According to vdW-DF-cx, tetragonal TiPt2Al5 (I4/mmm) has a calculated band gap of 0.0 eV.

At the OFR2 level, cubic PtCo3Al4 (Im-3m) shows a formation energy of -0.7 eV/atom.

At the TM level, tetragonal Pd9NiAg2 (P4/mmm) shows a density of states within about 0.4 eV of the Fermi level of 1.141 states/eV per atom and a spin polarisation near the Fermi level of -22.49 %.

According to DFT-HSE06, hexagonal LiO (P63/mmc) (+0.75% uniaxial strain along [1-100]) has a volume of 8 Å³/atom. As measured, unstrained LiO (P63/mmc) has a volume of 8.47 Å³/atom (diffraction).

At the MACE-MPA-0+D3(BJ) (machine-learned potential) level, orthorhombic SeO3 (Ama2) shows a volume of 16 Å³/atom. As measured, SeO3 (P-421c) has a volume of 15.32 Å³/atom (diffraction).

At the HSE06+D3 level, monoclinic C6H4BrNO3 (P21/c) (at a pressure of 2 GPa) shows a calculated smallest direct gap of 2.208 eV and a hole mass (harmonic mean over directions) of 1.236 m_e.

At the PET-OMat-S (machine-learned potential) level, monoclinic Na2CuF4 (P21/c) ((010) in-plane biaxial strain of -1.2%) shows a volume of 13 Å³/atom. As measured, unstrained Na2CuF4 (P21/c) has a volume of 12.26 Å³/atom (diffraction).

At the DFT-PBEsol level, tetragonal Y4Ag3Zn (P4/mmm) ((001) in-plane biaxial strain of +1%) shows a density of states within about 0.2 eV of the Fermi level of 0.727 states/eV per atom, an energy relative to the unstrained cell of 0.974 meV/atom and a mean in-plane stress, positive in tension of 0.907 GPa.

According to DFT-r2SCAN, rhombohedral In4Al3Sb7 (R3m) ((0001) in-plane biaxial strain of -1.5%) has a calculated smallest direct gap of 0.585 eV.

At the DD-RSH-CAM level, rhombohedral ScWN3 (R3c) shows a calculated smallest direct gap of 2.351 eV.

According to r2SCAN-L, tetragonal LaYLiAl (P4mm) has a volume of 26 Å³/atom.

At the PET-OMat-S+D3(BJ) (machine-learned potential) level, orthorhombic Al4CO4 (Cmc21) shows a volume of 12 Å³/atom. In experiments on it, the volume is 12.46 Å³/atom (diffraction).

At the PET-OMAD-S+D3(BJ) (machine-learned potential) level, orthorhombic Ag2GeSTe2 (Cmc21) shows a formation energy of 0.0 eV/atom.

At the DFT-PBEsol level, triclinic NiTa2Cl12 (P-1) (remark: doubtful) shows a mean electron effective mass of 4.00 m_e.

At the mBJ level, Cs2CdSbH (P21/m) shows a mean electron effective mass of 0.31 m_e.

According to DFT-HSE06, ScInS2 (R3m) (at 3 GPa) has a change in volume of -5.262 %.

At the DFT-PBEsol level, orthorhombic Sc2VAsO8 (Amm2) ((001) in-plane biaxial strain of +2.25%) shows a volume of 13 Å³/atom.

At the r2SCAN+rVV10 level, rhombohedral Ge3SbO4F3 (R3) shows a formation energy of -1.7 eV/atom.

According to r2SCAN+rVV10, MoH3F3 (R3m) (at 4 GPa) has a calculated band gap of 3.0 eV.

At the DFT-r2SCAN level, SrGaBi2 (P4/mmm) shows a density of states within about 0.2 eV of the Fermi level of 0.344 states/eV per atom and a mean Fermi velocity of 8.996 10⁵ m/s.

At the PET-MAD-S 1.6 (machine-learned potential) level, rhombohedral RaPtCl6 (R-3m) shows a volume of 27 Å³/atom.

At the rVV10 level, triclinic C6H8O4 (P1) ((010) in-plane biaxial strain of +2.4%) shows an energy relative to the unstrained cell of 0.844 meV/atom and a mean in-plane stress, positive in tension of 0.660 GPa.

According to DFT-r2SCAN, ZrNi5As (P4/mmm) has a formation energy of -0.3 eV/atom.

According to DFT-r2SCAN, monoclinic Hf2TiWC4 (C2/m) has a volume of 11 Å³/atom.